According to vdW-DF2, wurtzite InN in P63mc has a calculated VBM–CBM gap of 0.00 eV. In experiments on it, the band gap is 0.7 eV (photoluminescence).
At the DFT-HSE06 level, orthorhombic tantalum germanide (TaGe) in Fdd2 shows a calculated VBM–CBM gap of 0.00 eV.
At the DSH level, tetragonal tin platinum oxide (SnPtO4) in I41md shows a calculated VBM–CBM gap of 3.47 eV.
According to DD-r²SCANH, rhombohedral aluminum telluride (AlTe) in R3m has a calculated VBM–CBM gap of 1.70 eV.
At the mBEEF level, fluorite CaF2 shows a calculated VBM–CBM gap of 8.22 eV. As measured, CaF2 (Fm-3m) has an optical gap of 11.11 eV (single crystal, synchrotron normal-incidence reflectance).
At the SOGGA level, orthorhombic TiMoGe2Si2 in Amm2 ([001] axis strained by +2%, remaining dimensions unchanged) shows a calculated VBM–CBM gap of 0.00 eV.
According to DFT-HSE06, tetragonal Ge5Si in I-4m2 (-0.8% isotropic strain within the (001) plane) has a calculated VBM–CBM gap of 1.00 eV.
At the HSEsol level, SrAgCuZn in R3m shows a calculated VBM–CBM gap of 0.00 eV.